Computed values

Calculations on Li substituting for B in wurtzite BP (P63mc) (1 in 24) with HSE06 hybrid DFT yield a calculated widest gap in the density of states around EF of 1.302 eV and a calculated E_LUMO − E_HOMO of 0.000 eV. Measurements on undoped BP (adamantine, F-43m) find a band gap of 2.0 eV (300 K).
Calculations on Be at the Si position in reidite (ZrSiO₄) (I4₁/a, no. 88) (substituted fraction x = 1/4) with B1WC yield a calculated widest gap in the density of states around EF of 3.773 eV, a calculated E_LUMO − E_HOMO of 1.269 eV, a total magnetization of the cell of 2 μ_B and a largest atomic spin magnetic moment of 0.629 μ_B. Measurements on undoped ZrSiO4 (amorphous) find a band gap of 6.0 eV.
With HSE06 hybrid DFT, we obtain for Pb at the Mg position in Mg₂C₃ (C2/m, no. 12) (4.17% Pb-doped) a calculated widest gap in the density of states around EF of 2.157 eV and a calculated E_LUMO − E_HOMO of 2.157 eV.
With HSE12, we obtain for Gd at the vanadium position in zircon-type VLaO₄ (substituted fraction x = 1/6) a calculated widest gap in the density of states around EF of 1.774 eV, a calculated E_LUMO − E_HOMO of 1.648 eV, a total magnetization of the cell of 5 μ_B and a largest atomic spin magnetic moment of 6.689 μ_B. Experiment gives undoped VLaO4 (monoclinic monazite, P21/c) a band gap of 3.5 eV (powder).
With HSE06 hybrid DFT, we obtain for a neutral As-site vacancy (site 2 of 7) in Al₂GaIn₄As₇ (Cm, no. 8) (42-site supercell) a calculated widest gap in the density of states around EF of 0.961 eV and a calculated E_LUMO − E_HOMO of 0.000 eV.
With r2SCAN meta-GGA, we obtain for Se substituting for As (site 4 of 5) in InGa4As5 (Cm) (1 in 15) a calculated widest gap in the density of states around EF of 0.539 eV and a calculated E_LUMO − E_HOMO of 0.000 eV. Measurements on Ga0.8In0.2As (alloy, F-43m) find a band gap of 1.13 eV (film, 300 K, direct; epitaxial single crystal on (100) GaAs, n = 1e17-1e18 cm-3, electroreflectance).
Calculations on Sn substituting for Ga (site 2 of 2) in Ga3BP4 (P-4m2) (1 in 12) with DFT-LDA (remark: doubtful) yield a calculated widest gap in the density of states around EF of 0.667 eV.
Calculations on As at the Mo position in orthorhombic MoO₃ (12.5% As-doped) with DD-PBE0 yield a calculated widest gap in the density of states around EF of 2.608 eV, a calculated E_LUMO − E_HOMO of 2.608 eV, a total magnetization of the cell of 1 μ_B and a largest atomic spin magnetic moment of 0.755 μ_B. Experiment gives undoped MoO3 (Pnma) a band gap of 2.9 eV (crystalline).
With r2SCAN meta-GGA, we obtain for Mn₂MgO₄ (Fddd, no. 70) a calculated widest gap in the density of states around EF of 1.442 eV and a calculated E_LUMO − E_HOMO of 1.442 eV.
With HSE12s, we obtain for Ge at the Si position in HgCu₂SiS₃Te (Cm, no. 8) (substituted fraction x = 1/4) a calculated widest gap in the density of states around EF of 1.297 eV and a calculated E_LUMO − E_HOMO of 1.297 eV.
With PBEsol+D3(BJ), we obtain for Sr at the Rb position in InLiRb₂F₆ (Fm3̄m, no. 225) (substituted fraction x = 1/8) a calculated widest gap in the density of states around EF of 5.037 eV and a calculated E_LUMO − E_HOMO of 0.000 eV.
Calculations on Pb substituting for Ag in Ag2CdGeS4 (I-42m) (1 in 8) with rVV10 yield a calculated widest gap in the density of states around EF of 0.579 eV and a calculated E_LUMO − E_HOMO of 0.000 eV. In the lab, undoped Ag2CdGeS4 (orthorhombic) shows a band gap of 2.32 eV.
With SCAN+rVV10, we obtain for B3 ZnO a calculated widest gap in the density of states around EF of 1.014 eV and a calculated E_LUMO − E_HOMO of 1.014 eV. As measured, ZnO (F-43m) has a band gap of 3.27 eV (zinc blende).
Calculations on Sr at the Mg position in orthorhombic MgSiN₂ (Pna2₁, no. 33) (substituted fraction x = 1/8) with r2SCAN meta-GGA (remark: doubtful: the cell isn't fully relaxed) yield a calculated widest gap in the density of states around EF of 4.194 eV and a calculated E_LUMO − E_HOMO of 4.194 eV. Experiment gives undoped MgSiN2 (Pna21) a band gap of 5.6 eV (X-ray emission and absorption).
Calculations on H substituting for O in BaMnCO3F2 (P63/m) (1 in 18) with HSE06 hybrid DFT yield a calculated widest gap in the density of states around EF of 2.770 eV, a calculated E_LUMO − E_HOMO of 2.387 eV, a total magnetization of the cell of 31 μ_B and a largest atomic spin magnetic moment of 4.371 μ_B.
With HSE06 hybrid DFT, we obtain for In4Al4P3As5 (Cm) a calculated widest gap in the density of states around EF of 1.660 eV and a calculated E_LUMO − E_HOMO of 1.660 eV.